GeSi5 [P31m] was studied in PET-OMat-S (machine-learned potential), where its formation energy equals 0.0 eV/atom.
Within SevenNet-l3i5 (machine-learned potential), titanium orthosilicate (TiSiO4) [Cmmm, no. 65] (+1.5% uniaxial strain parallel to [001]) is found to have a strain-induced change in total energy of 2.420 meV atom⁻¹ and a uniaxial stress (tension positive) of 5.495 GPa.
Within WC, a sheet of VSnSe4 (+1% uniaxial strain in its plane, at right angles to a shortest lattice vector) is found to have an E_vac − EF of 5.7 eV.
Within LDA, InYN2 [I4_1/amd, no. 141] is found to have a calculated Eg of 1.4 eV.
Within LDA, Sn2MoS6 [R-3, no. 148] is found to have a calculated Eg of 0.0 eV.
Within PET-OMAD-S+D3(BJ) (machine-learned potential), YVN2Br2 [R3m] (remark: without LO-TO splitting) is found to have a highest phonon wavenumber at q = 0 (without LO–TO splitting) of 796 1/cm.
2H-zinc selenide was studied in GGA-PBEsol (remark: doubtful), where its ⟨ε∞⟩ equals 7.268. Experimentally, ZnSe (phase not stated) has an electronic permittivity of 5.9 (optical dielectric constant).
TaAgAl2 [I4/mmm] was studied in GGA-PBE, where its DOS near EF (about ±0.2 eV) equals 0.685 states/eV per atom and its mean carrier speed at the Fermi energy equals 3.074 10⁵ m/s.
Lu [P63/mmc] was studied in PET-OMat-S (machine-learned potential), where its atomic volume equals 30 A^3/atom. Experimentally, it has a volume of 29.50 Å³/atom (diffraction).
Within GGA-PBEsol, FeNi [Pm-3m] is found to have a DOS near EF (about ±0.2 eV) of 1.565 states/eV per atom, a spin polarization near EF of -82.53 % and a largest local spin magnetic moment μ_spin of 2.683 μB. In the lab, Fe0.5Ni0.5 (alloy, Fm-3m) shows an ordered moment of 2.54 μB (single crystal, for Fe, 300 K, disordered, neutron scattering).
Ir6HfBaSi4 [P6/mmm, no. 191] was studied in PET-OMat-S (machine-learned potential), where its formation energy equals -0.6 eV/atom.
MgCd4ZnS6 [P3m1] (+2.4% biaxial strain in the (10-10) plane, other dimensions held) was studied in PET-MAD-S 1.6 (machine-learned potential), where its strain-induced change in total energy equals 11.39 meV atom⁻¹ and its mean in-plane normal stress in the tension-positive convention equals 3.048 GPa.
zinc germanium nitride (ZnGeN2) [P3m1, no. 156] (+2.4% [11-20] uniaxial strain, lateral dimensions fixed) was studied in LDA (remark: without LO-TO splitting), where its highest phonon wavenumber at q = 0 (without LO–TO splitting) equals 763 1/cm. Experiment gives unstrained ZnGeN2 (Pna21) a highest zone-centre phonon of 785.9 cm⁻¹ (single crystal, polarized micro-Raman).
Within PBEsol+D3, ordered InSb0.5As0.5 [P-4m2, no. 115] (remark: without LO-TO splitting) is found to have a highest phonon wavenumber at q = 0 (without LO–TO splitting) of 204 1/cm.
Within r²SCAN+D3(BJ), cubic sodium thiophosphate is found to have an atomic volume of 20 A^3/atom. When Na3PS4 (P-421c) is measured, the volume is 21.44 Å³/atom (300 K, diffraction).
Within SevenNet-0 (machine-learned potential), MoNbCN [C2, no. 5] ((001)-plane biaxial strain: -1%) is found to have an atomic volume of 11 A^3/atom.